K3Gd(PO4)2 (P21/m): theory against experiment

Volume
- calculated, PBE+U: 14.72 Å³/atom
- calculated, DFT-r2SCAN: 14.04 Å³/atom
- lab: 14.06 Å³/atom (293 K, diffraction)

Net moment
- calculated, PBE+U: 0.5 μB/atom
- calculated, DFT-r2SCAN: 0.5 μB/atom
- lab: 0.4807 μB (saturation moment per atom, powder, in a saturating field, 1.8 K, saturation of M(H) up to 7 T)